Computed values

Task: estimate the r²SCAN result for NaCaBeSi₂O₆F (P2₁2₁2₁).
Answer: mean atomic volume 11.3 Å³ per atom
In experiments on it, the volume is 11.37 Å³/atom (diffraction).

Q: What does r²SCAN give for NaSc₂S₃ (P6₃/mmc)?
A: The mass density is 2.99 g/cc, the ΔE vs. competing phases is 15 meV atom⁻¹, the cohesion energy is 5.04 eV per atom and the DOS at the Fermi level is 0.28 per eV per atom.

Q: What does AMSET without the carriers' screening of phonons (r2SCAN's bands fitted to HSE06's, with spin-orbit coupling) give for chalcopyrite CuGaTe2 (I-42d) (temperature: 600, bands: hse06, carriers: holes, doping: 19)?
A: The μ_p at 600 K from AMSET is 112 cm2/V·s, the μ_h (AMSET, 600 K, second-best axis) is 110 cm2/V·s, the POP share of the total hole scattering rate at 600 K (pure crystal) is 89 %, the polar optical phonon scattering rate of holes in the pure crystal at 600 K is 31.7 per ps, the AMSET-calculated mobility at 600 K for a hole concentration of 10¹⁹ cm⁻³ is 80 cm2/V·s and the AMSET electrical conductivity at 600 K for a hole concentration of 10¹⁹ cm⁻³ is 127 S/cm.

Task: estimate the Boltzmann equation in r2SCAN result for BaRuTeO6 (P312).
Answer: wave-like tunneling fraction of the lattice thermal conductivity at room temperature from the Boltzmann transport equation with r2SCAN 3.92 % and average frequency-normalised phonon broadening at room temperature at the r2SCAN level 1.6 %